Calculated properties

With HSE06 hybrid DFT, we obtain for Sc3InN4 [Pmmm] a calculated maximum gap around the Fermi energy of 1.618 eV and a calculated gap between the highest occupied and lowest unoccupied levels of 1.618 eV.
With GGA-PBE, we obtain for a 2D sheet of Ge4TeSe3 an ionization potential (IP) of 4.41 eV.
Calculations on TbTe [Fm-3m] with GGA-PBEsol yield a maximum local spin moment of 5.501 Bohr magnetons.
With GGA-PBE, we obtain for a (110) slab of Zr2CN [P4/mmm] (11.6 Å thick) a DOS near EF (about ±0.2 eV) of 0.246 states/eV per atom.
With GGA-PBEsol, we obtain for a (001) slab of Mg3Ru2 [P4132] (5.2 Å thick) an average nearest-neighbor distance of 2.596 Å, a slab thickness d between the centres of the outermost atoms of 4.770 Å and a smallest interatomic separation of 2.381 Å.
Calculations on a (11-20) slab of Si2CGe [R3m] (6.9 Å thick) with GGA-PBE yield a DOS near EF (about ±0.2 eV) of 0.277 states/eV per atom.
With rev-vdW-DF2, we obtain for a 2D sheet of BiBr3 [C2/m] (thickness of 2 layers) (remark: doubtful) a hole conductivity effective mass (directional harmonic mean) of 4.122 m_e.
Calculations on the neutral point defect V_Sb in AlSb [F-43m] (simulation box of 32 atoms) with GGA-PBEsol (remark: doubtful) yield a net spin magnetisation per cell of 0.498 Bohr magnetons and a maximum local spin moment of 0.019 Bohr magnetons.
Calculations on Mg2InAl3O8 [Cm] with GGA-PBE yield an average volume per atom of 10.7 Å^3/atom.
Calculations on α-PbF2 [Pnma] with AM05 yield an average volume per atom of 16.3 Å^3/atom. Experimentally, it has a volume of 16.01 Å³/atom (diffraction).
With PBE+D3(BJ), we obtain for the neutral point defect H_i in 1T-HfS2 [P-3m1] (+3% biaxial strain in the (0001) plane, 27-atom supercell) a calculated maximum gap around the Fermi energy of 1.019 eV and a calculated gap between the highest occupied and lowest unoccupied levels of 0.000 eV. When HfS2 (P-3m1) is measured, the band gap is 2.06 eV (an indirect gap, at 20 K, by optical transmittance and thermoreflectance, on a single crystal).
With GGA-PBEsol, we obtain for a (110) slab of ZB GaAs (12.2 Å thick) an electron affinity (EA) of 3.96 eV. When the (110) surface of GaAs (F-43m) is measured, the electron affinity is 4.07 eV (single crystal, (110) face, photoelectric threshold minus gap).